- orthorhombic TiNiSi in Pnma, +1.5% biaxial strain in the (100) plane: PET-MAD-S 1.6 (machine-learned potential) volume 13 Å³ per atom; vs lab value: unstrained TiNiSi (Pnma): volume 13.19 Å³/atom (diffraction)
- 2H delafossite copper indium oxide: PBE+D3(BJ) volume 14 Å³ per atom; vs lab value: CuInO2 (R-3m): volume 13.60 Å³/atom (diffraction)
- FeNi5 in P-3m1, +1.2% uniaxial strain along [0001]: GGA-PBE lattice constant a 2.489 Å, lattice constant c 12.40 Å, density 8.717 g/cm³, mean distance to the nearest neighbour 2.489 Å, shortest distance from Fe to its first shell of neighbours 2.489 Å, longest distance from Fe to its first shell of neighbours 2.524 Å
- NiRuMnGe in F-43m: GGA-PBE calculated band gap 0.0 eV
- Al2B2N3P in Pmm2, at 2 GPa: SCAN hole mass (harmonic mean over directions) 0.846 m_e
- Sc5GaN6 in P-6m2: GGA-PBEsol electron effective mass 0.51 electron masses
- TiZrSi2 in Pmmm: GGA-PBE formation energy -0.5 eV per atom
- CdHgZnTe3 in Imm2: PET-OMat-S (machine-learned potential) formation energy -0.4 eV per atom
- Li3Au in Pm-3m: WC density of states within about 0.2 eV of the Fermi level 0.328 states/eV per atom
- TiTaO4 in P-4m2: RPBE magnetic moment 0.2 μB per atom
- ZrHfBa2O6 in P4/mmm: GGA-PBEsol lattice constant a 5.903 Å, lattice constant c 4.174 Å, density 7.312 g/cm³, mean distance to the nearest neighbour 2.259 Å
- ReMo3S8 in P-6m2: PBE+D3(BJ) density of states within about 0.4 eV of the Fermi level 0.256 states/eV per atom, spin polarisation near the Fermi level 9.35 %, largest spin moment on one atom 0.173 μB